DFT results

[DFT (r2SCAN)] MgSnTe2 in P4/nmm, #129: volume = 30 Å³/atom
[r²SCAN+D3(BJ)] C16H10HgN4O2 in P-1, #2, at 1 GPa: volume = 10 Å³/atom; vs observed: C16H10HgN4O2 (P-1) at ambient pressure: volume 10.44 Å³/atom (85 K, diffraction)
[rev-vdW-DF2] PdSeBr in C2/m, #12: volume = 24 Å³/atom
[MACE-MPA-0 (machine-learned potential)] Cr3Co7 in C2/m, #12: volume = 11 Å³/atom
[HSEsol] La3In4Ge2 in C2/m: volume = 27 Å³/atom
[DFT (PBEsol)] Hf2Zn3Al3 in Pmmm, #47: volume = 16 Å³/atom
[r²SCAN+D3(BJ)] TiMoSe4 in Cm, #8: volume = 21 Å³/atom
[SevenNet-l3i5 (machine-learned potential)] PdPt3Ga8 in Pm-3m, #221: volume = 18 Å³/atom
[DFT (r2SCAN)] SrPtSn2 in Cmcm: volume = 26 Å³/atom
[DFT (PBEsol)] BaCu2O3 in Cmmm, #65, -0.5% biaxial strain in the (001) plane: volume = 15 Å³/atom
[MACE-MPA-0 (machine-learned potential)] Ca3NiVO6 in R-3c, #167: volume = 12 Å³/atom
[vdW-DF-C09] rocksalt InSb in Fm-3m, #225, at 1 GPa: volume = 28 Å³/atom; vs observed: InSb (F-43m) at ambient pressure: volume 33.85 Å³/atom (diffraction)
[DFT (r2SCAN)] Mg6O5Se in C2/m, #12: volume = 11 Å³/atom
[DFT (r2SCAN)] Cr3PtAu4 in P2/m, #10, -1.2% uniaxial strain along [100]: volume = 16 Å³/atom
[DFT (PBEsol)] La3TaS7 in Cmcm, #63, +3% biaxial strain in the (001) plane: volume = 24 Å³/atom
[DFT (PBEsol)] HfTa3Nb4 in Cmmm, #65: volume = 18 Å³/atom